Simulation summary

PBEsol run on CsAgSnCl6 [P312], +4.5% shear strain between [11-20] and [1-100] finished: strain energy E_s = 0.897 meV/atom, tangential stress = 0.191 GPa
HSE06+D3 run on AuI [P-3m1] finished: V/N = 30.9 Å³ per atom; vs experimental value: AuI (P42/ncm): volume 32.48 Å³/atom (diffraction)
MS-B86bl run on Zr4Ta3TiGe4 [I-42m] finished: E_form = -0.72 eV/atom
rVV10 run on TiIrGe [P-6m2] finished: near-Fermi-level density of states (DOS, window half-width ≈ 0.2 eV) = 0.680 states/eV per atom, average band velocity magnitude at E_F = 4.158 10⁵ m/s